DFT results

Formula	Symmetry	lab value	Method	Result
SnMgSrSe₄	Fdd2, orthorhombic	a = 21.76, b = 21.858, c = 13.406 Å (293 K, diffraction, on the paper's own axes)	HSE06	lattice constant a 21.941 Å; lattice constant b 22.186 Å; lattice constant c 13.473 Å
calcite-type VBO₃	-	a = 4.573, c = 14.32 Å (diffraction)	optB88-vdW	lattice constant a 4.632 Å; lattice constant c 14.539 Å